Simulation summary

Ga2AlP3 (space group I-4m2), +1.5% biaxial strain in the (001) plane by HSE06 → calculated minimum direct band gap 2.309 eV
rhombohedral Bi2Se3 (space group R-3c) by r2SCAN+D4 → calculated minimum direct band gap 1.208 eV; vs lab value: Bi2Se3 (tetradymite type, R-3m): band gap = 0.28 eV
CsRb3Sr2Ca2As4 (space group Fmm2), at 1.5 GPa by PBEsol → calculated minimum direct band gap 1.350 eV
tetragonal Ag2GaBO4 (space group I-4), biaxial ε∥ = -0.75%, (001) plane by N12-SX → calculated minimum direct band gap 2.367 eV, elastic strain energy 0.617 meV atom⁻¹, average in-plane normal stress (+ tensile, − compressive) -1.000 GPa
cubic PbO (space group Fm-3m) by TASK → calculated minimum direct band gap 0.236 eV; vs lab value: PbO (P4/nmm): smallest direct gap = 2.84 eV (300 K, optical absorption)
tetragonal Mg2Cd3Te5 (space group I-4m2), uniaxial strain ε = +1.6% along [100] by HSE06 → calculated minimum direct band gap 2.083 eV; vs lab value: Cd0.6Mg0.4Te (alloy, F-43m): band gap = 2.35 eV (film, 5 K)
rhombohedral Al2CO (space group R-3m), biaxial ε∥ = +2.25%, (10-10) plane by mBJ → calculated minimum direct band gap 1.393 eV
monoclinic SnGe3S8 (space group C2/m) by DD-RSH-CAM+SOC → calculated minimum direct band gap 1.832 eV
orthorhombic BaSr5Si2O10 (space group Fmm2), biaxial ε∥ = -3.6%, (001) plane by r2SCAN → calculated minimum direct band gap 4.357 eV
monoclinic AlBN2 (space group Pm), at 2.5 GPa by HSE06 → calculated minimum direct band gap 4.576 eV
HfSnS4 (space group C2/c) by DD-RSH-CAM → calculated minimum direct band gap 1.942 eV
cubic NbIrSi (space group F-43m), with the lattice vectors of NbIrGe by r2SCAN → calculated minimum direct band gap 1.295 eV
rhombohedral Al5As2Sb3 (space group R3m), with the lattice vectors of Ga5As2Sb3 by evGW@r2SCAN → calculated minimum direct band gap 1.493 eV
monoclinic Ta2WO8 (space group Cm), with the lattice vectors of V2WO8 by HSE06 → calculated minimum direct band gap 3.542 eV
monoclinic K2CdSnS4 (space group C2), uniaxial strain ε = -0.8% along [010] by HSE06 → calculated minimum direct band gap 2.954 eV
wurtzite ZnO (space group P6_3mc) by WC → calculated minimum direct band gap 0.697 eV; vs lab value: band gap = 3.4 eV (298 K)
triclinic Se5S3 (space group P1), at 2 GPa by LDA → calculated minimum direct band gap 1.417 eV
monoclinic CsRbSn2F6 (space group Pm), with the lattice vectors of CsRbGe2F6 by evGW@r2SCAN → calculated minimum direct band gap 4.833 eV
tetragonal NaCdPSe4 (space group I-4) by r2SCAN → calculated minimum direct band gap 2.590 eV
Rb2CaThO4 (space group P2/m), +3.6% biaxial strain in the (010) plane, other dimensions held by HISS → calculated minimum direct band gap 5.019 eV
MgCdSn2O6 (space group R3) by PBEsol → calculated minimum direct band gap 1.585 eV
LaCuO2 (space group P63/mmc), +0.5% biaxial strain in the (0001) plane by TM → calculated minimum direct band gap 2.382 eV
α-AgGaO2 by QSGW → calculated minimum direct band gap 4.340 eV; vs lab value: AgGaO2 (Pna21): band gap = 2.19 eV (powder)
tetragonal Al3P2As (space group P-4m2) by HSE06 → calculated minimum direct band gap 2.181 eV
rhombohedral AuSiAs (space group R3m), uniaxial strain ε = -3% along [11-20] by PBEsol (remark: doubtful: the gap is so narrow that the bands may be crossed or inverted) → calculated minimum direct band gap 0.986 eV
monoclinic SrCaSc2N2O2 (space group Pm) by PBEsol → calculated minimum direct band gap 2.025 eV
trigonal LiIrS2 (space group P-3m1) by evGW0@r2SCAN → calculated minimum direct band gap 2.197 eV
rhombohedral TlGeI3 (space group R-3), with the lattice vectors of TlSnI3 by HISS → calculated minimum direct band gap 3.772 eV
MgHgSe2 (space group I-42d), +2% uniaxial strain along [001] by LDA → calculated minimum direct band gap 0.615 eV
Be3HgTe4 (space group P-43m), +1.5% biaxial strain in the (110) plane by r2SCAN → calculated minimum direct band gap 1.216 eV
CuBiW2O8 (space group P1), +0.5% biaxial strain in the (001) plane by DD-r2SCANH → calculated minimum direct band gap 2.558 eV; vs lab value: unstrained CuBiW2O8 (P1): smallest direct gap = 1.91 eV (powder, UV-visible absorption)
InAl7N8 (space group P3m1), on the lattice of GaAl7N8 by HSE06 → calculated minimum direct band gap 2.741 eV